Computed values

With DFT (PBEsol), we obtain for ZnGeN₂ [R3m, no. 160] a volume of 11.5 Å³/atom. In the lab, ZnGeN2 (Pna21) shows a volume of 11.40 Å³/atom (diffraction).
Calculations on the (010) surface of beryllium mercury zinc sulfide Be₂HgZnS₄ [Cm, no. 8] (9.2 Å thick) with r2SCAN meta-GGA yield an ionization potential of 6.13 eV.
Calculations on the (112̄0) surface of Ir-Cu compound IrCu₃ [R3̄m, no. 166] (3.9 Å thick) with r2SCAN meta-GGA (remark: doubtful) yield a density of states within about 0.2 eV of the Fermi level of 0.765 states/eV per atom.
With rVV10, we obtain for a Ti substitutional on Bi (Ti_Bi) (next to 6 Te) in Bi₂Sb₄Se₃Te₆ [P3m1, no. 156] (substitution level 1/6) a substitution energy of -0.71 eV.
With HSE06 hybrid DFT, we obtain for H2Al2TeSeO10 [C2] a volume of 11.1 Å³/atom.
Calculations on a Pd substitutional on Rh (Pd_Rh) in Mg-Zr-Rh compound MgZrRh [Pnma, no. 62] (substitution level 1/8) with DFT (PBEsol) yield a substitution energy of 0.09 eV.
Calculations on a neutral Pt vacancy (site 3 of 7) in Pt7PdGe2Si6 [Pm] (32-atom cell) with HISS yield a density of states within about 0.4 eV of the Fermi level of 0.183 states/eV per atom.
Calculations on the strontium calcium bismuth oxide SrCaBi₂O₆ [R3, no. 146] with DFT (PBEsol) yield a transverse speed of sound in a polycrystal of 2.671 km/s and an elastic Debye temperature of 357.4 K.
With PET-OMAD-S (machine-learned potential), we obtain for In₂SnGeGa₂Te₆ [Amm2, no. 38] a formation energy of -0.22 eV/atom.
Calculations on Ti₄SiC₂S [P6̄m2, no. 187] with HSE06 hybrid DFT yield a density of states within about 0.4 eV of the Fermi level of 0.282 states/eV per atom.
With r2SCAN meta-GGA, we obtain for a N substitutional on O (N_O) (site 3 of 3) in double perovskite MgLa₂HfO₆ (4.17% N doping) a net spin moment of the cell of 1 μB and a largest spin moment on one atom of 0.686 μB.
Calculations on the (10-11) surface of Pt3Te2 [R32] (14.1 Å film) with r2SCAN meta-GGA yield a surface energy of 0.61 J/m2.
With r2SCAN meta-GGA, we obtain for the Ba-Au-Cu compound Ba₂AuCu [R3m, no. 160] a density of states within about 0.2 eV of the Fermi level of 0.644 states/eV per atom and a mean Fermi velocity of 3.573 10⁵ m/s.
Calculations on the (010) surface of CaRh2B2 [Fddd] (4.6 Å film) with PBEsol+DMFT yield a largest lasting moment of a d shell in the paramagnet of 0.046 μB, a largest instantaneous moment of a d shell of 1.196 μB and a mass enhancement of the quasiparticles of 1.040.
Calculations on a neutral Se-on-Rh antisite in NaRhSe2 [R-3m] (28-atom cell, from the pure elements) with MACE-MPA-0 (machine-learned potential) yield a formation energy of 1.72 eV.
Calculations on the (100) surface of Tl2HgSnTe4 [I-42m] (12.6 Å film) with PET-OMAD-S (machine-learned potential) yield a surface energy of 0.17 J/m2.